Simulation summary

GGA-PBEsol run on InGaS2 (I4/mcm) finished: V/N = 22.3 Å³ per atom
GGA-PBEsol run on c-BN, -1% biaxial strain in the (111) plane finished: V/N = 5.8 Å³ per atom; vs observed: unstrained BN (F-43m): volume 5.91 Å³/atom (diffraction)
GGA-PBEsol run on half-Heusler LiZnAs (F-43m) finished: V/N = 16.9 Å³ per atom
GGA-PBEsol run on full-Heusler MnNi2Al finished: V/N = 11.6 Å³ per atom
SevenNet-l3i5 (machine-learned potential) run on Pb2Sn3HgS6 (Cm) finished: V/N = 25.9 Å³ per atom
vdW-DF2 run on K2MgGeSe4 (I-42m) finished: V/N = 29.6 Å³ per atom
GGA-PBEsol run on In5GaAs6 (P3m1) finished: V/N = 27.3 Å³ per atom
GGA-PBEsol run on Mn2Mo (Fmmm) finished: V/N = 12.4 Å³ per atom
HSE06+D3 run on VSeBr (P21/m), at 4 GPa finished: V/N = 20.9 Å³ per atom
GGA-PBEsol run on BaPtSn3 (I4mm) finished: V/N = 26.4 Å³ per atom
r2SCAN+SOC run on ScTe (P4/nmm) finished: V/N = 25.7 Å³ per atom; vs observed: ScTe (P63/mmc): volume 24.71 Å³/atom (293 K, diffraction)
SevenNet-0 (machine-learned potential) run on In4NPAs2 (R3m), +2% uniaxial strain along [1-100] finished: V/N = 25.2 Å³ per atom
PET-MAD-S 1.6 (machine-learned potential) run on chalcopyrite MgSiP2 (I-42d), -2.25% uniaxial strain along [001] finished: V/N = 20.8 Å³ per atom; vs observed: unstrained MgSiP2 (I-42d): volume 20.65 Å³/atom (diffraction)
PET-OMat-S (machine-learned potential) run on ZnTlAlSe2STe (P1) finished: V/N = 27.8 Å³ per atom
HSE run on In2Ga2N3Sb (R3m), at 16 GPa finished: V/N = 15.2 Å³ per atom
MACE-MPA-0 (machine-learned potential) run on WRu2Ir (Cmcm) finished: V/N = 14.6 Å³ per atom